First-principles data

We ran r²SCAN+rVV10 on BaSn2As2 [R-3m] and found that its volume per atom is 29.2 Å^3/atom. When a random mixed crystal of Y0.25Sc0.75Ni4As2 [P4_2/mnm, tetragonal] is calculated with DFT (r2SCAN), the volume per atom is 13.3 Å^3/atom. We ran r²SCAN+rVV10 on a random mixed crystal of Zn0.933Cr0.067Te [F-43m, cubic] and found that its volume per atom is 28.2 Å^3/atom. When 1T-titanium diselenide is calculated with r²SCAN+rVV10, the volume per atom is 22.1 Å^3/atom. As measured, it has a volume of 21.60 Å³/atom (diffraction).